First-principles data

According to HSEsol, WBa3S6 (space group Fm-3m) has a calculated band gap of 0.58 eV.
According to LDA, Ti2Si2N4SO (space group Cm) has a calculated band gap of 1.86 eV.
At the LDA level, Sn5OS4 (space group I4/mmm) shows a calculated band gap of 0.00 eV.
At the HSE06@PBE level, 8H-SiC shows a calculated band gap of 2.71 eV. Experimentally, it has a band gap of 2.86 eV (8H, indirect, exciton gap).
At the r2SCAN level, Ni3Y2LuSb3 (space group P3m1) (-1% axial strain in the [11-20] direction) shows a calculated band gap of 0.29 eV.
According to HSE06@PBE, WSeTe (space group P-6m2) has a calculated band gap of 1.13 eV.
According to LDA, cubic BAs (space group F-43m) has a calculated band gap of 1.23 eV. As measured, it has a band gap of 1.82 eV (zincblende).
According to r2SCAN, MgCdSn2O6 (space group R3) (+4.5% uniaxial strain along [0001], other dimensions held) has a calculated band gap of 2.28 eV.
According to GFN1-xTB (tight binding), a two-dimensional crystal of MoSe2 (uniaxial strain of +1.2% in the sheet plane, transverse to the shortest primitive vector) has a calculated band gap of 1.24 eV.
According to HSE06, anatase (TiO2) (under an applied pressure of 2 GPa) has a calculated band gap of 3.56 eV. In experiments on TiO2 (anatase, I41/amd) at ambient pressure, the band gap is 3.2 eV.
According to LAK, Ni2PtRuGe4 (space group Pm) (under biaxial strain of +1.5% in the (010) plane) has a calculated band gap of 0.00 eV.
According to GW (G₀W₀@PBEsol), WCu2S2Se2 (space group Fmm2) (under an applied pressure of 6 GPa) has a calculated band gap of 0.83 eV.
According to r2SCAN, ordered Pb4CdS2.5Te2.5 (space group Cm) (+2% axial strain in the [100] direction) has a calculated band gap of 1.13 eV.
According to GW (G₀W₀@PBEsol), InSc2N3 (space group P-3m1) has a calculated band gap of 2.08 eV.
At the HSE06 level, Pb3ZrTi2O9 (space group Pmm2) shows a calculated band gap of 3.37 eV.
At the WC level, Si2GeSn (space group Pmm2) (-2.4% biaxial strain in the (001) plane) shows a calculated band gap of 0.00 eV.